Simulation summary

Ti2MoAl3 in Cmmm, #65 by PET-OMat-S (machine-learned potential) => compression modulus 130 GPa
MgCd3Se3Te in Amm2, #38 by DFT (PBEsol) => V/N 29 Å^3/atom
LaMoN3 in Ama2, #40, at the lattice parameters of YMoN3 by evGW0@r2SCAN => computed direct band gap 2.442 eV, median optical transition energy 6.362 eV
NbAs in Cmcm, #63 by AM05 => computed band-gap energy 0.0 eV [measured: NbAs (I41md): band gap 0 eV (a metal, no gap)]